Calculated properties

## ordered In0.6Al0.4P0.8Sb0.2(010) surface (space group Cm), t_film = 6.2 Å
PBEsol results
valence band maximum below the vacuum level: 5.28 eV

## SnGePCl (space group Pmn2_1), free-standing 2D crystal, 2L
r2SCAN+rVV10 results
valence band maximum below the vacuum level: 5.75 eV

## diamond (C), (110)-oriented surface, H-terminated 16.4 Å slab
rSCAN results
valence band maximum below the vacuum level: 3.07 eV

## wurtzite CdS (space group P63mc), (10-10) surface, 14.6 Å film
LDA results
valence band maximum below the vacuum level: 6.05 eV
observed: CdS (P63mc): ionisation energy 7.26 eV (photoemission)

## WMoTe4 (space group C2/m), sheet, 2 layers
HSE06@PBE results
valence band maximum below the vacuum level: 4.83 eV

## P-AuBr, free-standing 2D crystal, 1 ML
revTPSS results
valence band maximum below the vacuum level: 5.35 eV

## ordered In0.5Al0.5Sb(11-20) surface (space group R3m), t_film = 4.5 Å
PBE results
valence band maximum below the vacuum level: 4.98 eV

## zinc tin nitride (ZnSnN2) (space group R3m), (11-20)-oriented surface, t_film = 8.5 Å
PBE results
valence band maximum below the vacuum level: 5.13 eV

## ordered Sc0.75Al0.25N(11-20) surface (space group R-3m), t_film = 6.3 Å
PBE results
valence band maximum below the vacuum level: 3.73 eV

## ordered Al0.25Ga0.75Te0.5Se0.5, free-standing 2D crystal
PBE0@PBE results
remark: doubtful
valence band maximum below the vacuum level: 5.87 eV

## Na3PS4, (001) film, about 14 Å thick (on the ordered crystal's own axes)
r2SCAN results
valence band maximum below the vacuum level: 6.02 eV

## Te2GeO6 (space group P21/c), (010) surface, 13.8 Å film
PBEsol results
valence band maximum below the vacuum level: 6.79 eV

## AlBN2(11-20) surface (space group P3m1), t_film = 8.6 Å
PBE results
valence band maximum below the vacuum level: 5.13 eV

## ordered TiMoTe0.5Se3.5, free-standing 2D crystal
HSE06 results
remark: doubtful
valence band maximum below the vacuum level: 5.73 eV

## ordered SrHf0.5Ti0.5O3(100) surface (space group I4/m), t_film = 8.5 Å
PBE+U results
valence band maximum below the vacuum level: 5.73 eV

## zinc-blende AlP (space group F-43m), (110) surface, 5.8 Å film
LDA results
valence band maximum below the vacuum level: 5.74 eV

## cubic LaOF(110) surface (space group F-43m), t_film = 8.2 Å
LDA results
valence band maximum below the vacuum level: 5.23 eV

## ordered GaP0.2As0.8(11-20) surface (space group R3m), t_film = 7.9 Å
WC results
valence band maximum below the vacuum level: 4.96 eV

## brucite-type CdH2O2, free-standing 2D crystal, 2L
r2SCAN results
valence band maximum below the vacuum level: 4.54 eV

## ordered Sc0.5Al0.5N(11-20) surface (space group R-3m), t_film = 6.1 Å
BLYP results
valence band maximum below the vacuum level: 3.42 eV

## cubic BAs (space group F-43m), (110) surface, 16.9 Å film
HSE06@PBE results
valence band maximum below the vacuum level: 5.40 eV

## Si2CGe(010) surface (space group Cm), t_film = 8.5 Å
PBEsol+D3(BJ) results
valence band maximum below the vacuum level: 4.91 eV

## indium tantalum oxide (InTaO4), (001) surface slab, approx. thickness 8 Å, Se instead of the outermost O
HSE06@PBE results
valence band maximum below the vacuum level: 6.31 eV

## antifluorite K2Se (space group Fm-3m), (111) surface, 17.2 Å film
LDA results
valence band maximum below the vacuum level: 3.61 eV

## 3C-AlN(110) surface, t_film = 9.3 Å
HSE06@PBE results
valence band maximum below the vacuum level: 6.58 eV
observed: AlN (P63mc): ionisation energy 9.5 eV (air-exposed epitaxial film, unchanged after sputter and anneal, synchrotron ARUPS)

## Hf3S5Se, free-standing 2D crystal
PBE results
valence band maximum below the vacuum level: 6.14 eV

## ordered Ga0.5Al0.5Sb0.5As0.5(11-20) surface (space group R3m), t_film = 6.3 Å
HSEsol results
valence band maximum below the vacuum level: 5.40 eV

## ordered Sn0.75Ge0.25Se2 (space group P-3m1), free-standing 2D crystal, 2L
HSEsol results
valence band maximum below the vacuum level: 6.40 eV

## ordered Mg0.5Zn0.5O(11-20) surface (space group R3m), t_film = 4.9 Å
PBE+D3(BJ) results
valence band maximum below the vacuum level: 5.12 eV

## zinc-blende SnC (space group F-43m), (110) surface, 8.9 Å film, hydrogen-capped
PBEsol results
valence band maximum below the vacuum level: 4.50 eV

## Sr2ZrTiO6 (space group I4/m), (100) surface, 8.5 Å film
PBEsol results
valence band maximum below the vacuum level: 5.71 eV

## PbCdSSe (space group R3m), (11-20) surface, 10.6 Å film
PBE0@PBE results
valence band maximum below the vacuum level: 6.15 eV